Simulation summary

the (100) La$_{2}$Si$_{3}$N$_{4}$O$_{3}$ surface (#113) (thickness t = 7.8 Å) was studied in WC, where its electron affinity equals 2.16 eV.

the Ge₃SSeTe (010) surface (Cm, No. 8) (4.0 Å film) was studied in DFT-LDA, where its electron affinity equals 4.04 eV.

the (010) TiGeO$_{4}$ surface (#65) (thickness t = 9.8 Å) was studied in LAK, where its electron affinity equals 6.52 eV.

Within HSE06@PBE, rutile MgF2 (P42/mnm) is found to have a theoretical band gap of 9.46 eV. Experimentally, MgF2 (P42/mnm) has a band gap of 12.4 eV (reflectance).

Within SevenNet-l3i5 (machine-learned potential), Ti$_{2}$VCN$_{2}$ (#156) is found to have an elastic constant C44 of 175.9 GPa.

ordered Ga$_{0.5}$Al$_{0.125}$In$_{0.375}$N (#166) was studied in PET-OMat-S+D3(BJ) (machine-learned potential), where its highest zone-centre vibration of the computed cell equals 611.0 cm⁻¹.

Within DFT-LDA, the (110) L10 PtZn surface (thickness t = 6.1 Å) (remark: doubtful: it includes the strain energy of another functional's geometry) is found to have a surface energy of 2.31 J/m2.

Within DFT (PBEsol), CoCu$_{2}$ (#12) is found to have a volume of 11.0 Å³/atom.

Within SevenNet-0 (machine-learned potential), the (11$\bar{2}$0) ZnSiN$_{2}$ surface (#160) (thickness t = 7.7 Å) is found to have a surface energy of 0.95 J/m2.

A two-dimensional crystal of ordered GaSe$_{0.5}$S$_{0.5}$ (#160) (layer number N = 1) was studied in PBE+D3(BJ), where its cleavage energy equals 0.30 J/m2.

NbWS2Se2 (P-6m2) was studied in r2SCAN+rVV10 (remark: doubtful: it includes the strain energy of another functional's geometry), where its formation energy equals -0.94 eV/atom.

Within SevenNet-l3i5 (machine-learned potential), the (11$\bar{2}$0) wurtzite GaSb surface (#186) (thickness t = 6.5 Å) is found to have a surface energy of 0.35 J/m2.

Within HSE06@PBE, Li$_{4}$GeO$_{4}$ (#63) is found to have a theoretical band gap of 5.89 eV.

ordered InSb$_{0.25}$As$_{0.25}$P$_{0.5}$ (#111) was studied in PBE+D3(BJ), where its bulk modulus equals 55 GPa.

Within DFT (PBEsol), Ta$_{2}$NbRu$_{3}$ (#123) (remark: doubtful: the average over energy may be far from the value at the Fermi level itself, and can even change the other way) is found to have a density of states within about 0.4 eV of the Fermi level of 0.836 states/eV per atom.

Within PBE+D3(BJ), Sb$_{2}$S$_{3}$ (#12) is found to have a mean spacing of the layers of 8.956 Å.

the (11$\bar{2}$0) ordered In$_{0.5}$Al$_{0.5}$P$_{0.5}$Sb$_{0.5}$ surface (#156) (thickness t = 8.5 Å) was studied in DFT (PBEsol), where its electron affinity equals 4.06 eV.

Within DFT (PBEsol), the (100) ordered Mg$_{0.5}$Zn$_{0.5}$O surface (#31) (thickness t = 9.8 Å) is found to have an ionization potential of 5.75 eV.

the (100) Ga$_{2}$AlSb$_{3}$ surface (#119) (thickness t = 6.6 Å) was studied in r2SCAN meta-GGA, where its electron affinity equals 4.65 eV.

Within DFT (PBEsol), δ′-Ti2N (I41/amd) is found to have a lattice constant a of 4.106 Å and a lattice constant c of 8.770 Å. When it is measured, a = 4.149, c = 8.786 Å (powder neutron diffraction).

Within DFT (PBE), VCr$_{3}$Te$_{6}$ (#148) is found to have a volume of 25.2 Å³/atom.

Within PET-OMat-S (machine-learned potential), the (110) Na$_{4}$H$_{3}$F surface (#123) (thickness t = 9.5 Å) is found to have a surface energy of 0.21 J/m2.

Within DFT (PBE), the (11-20) surface of InBP2 (R3m) (5.4 Å film) (remark: doubtful: it includes the strain energy of another functional's geometry) is found to have a surface energy of 0.06 J/m2.

the (100) ordered Ta$_{0.25}$Nb$_{0.75}$N surface (#44) (thickness t = 5.9 Å) was studied in DFT (PBE) (remark: doubtful: it includes the strain energy of another functional's geometry), where its surface energy equals 2.67 J/m2.

The (010) surface of CoNiRu (Imm2) (3.5 Å film) was studied in DFT-LDA, where its work function equals 5.08 eV.

Within HSE06@PBE, the (100) HfO$_{2}$ surface (#29) (thickness t = 5.2 Å) is found to have a theoretical band gap of 5.94 eV. When bulk HfO2 (amorphous) is measured, the band gap is 5.7 eV (electron energy loss spectroscopy).

The (110) surface of B2 WMo (Pm-3m) (4.4 Å film) was studied in DFT (PBEsol), where its density of states within about 0.2 eV of the Fermi level equals 1.010 states/eV per atom.

YLuO$_{3}$ (#12) was studied in r2SCAN+D3(BJ)-ATM, where its hole mass (harmonic mean over directions) equals 0.988 m_e.

Within rev-vdW-DF2, a neutral Te vacancy defect (VTe) in Ni$_{2}$SbTe$_{2}$ (#194) (30-atom supercell, elemental reference states) is found to have a formation energy of 1.79 eV.

The (10-10) surface of Ba2TiNbS6 (P-3m1) (11.5 Å film) was studied in DFT-LDA, where its surface energy equals 0.38 J/m2.

Within DFT (PBE), a neutral S vacancy defect (VS) (site 3 of 6) in CdZn$_{5}$S$_{6}$ (#156) (36-atom supercell, elemental reference states) is found to have a formation energy of 3.11 eV.

Within DFT (PBEsol), PbGe$_{4}$C$_{5}$ (#160) is found to have an electron effective mass of 0.35 m_e.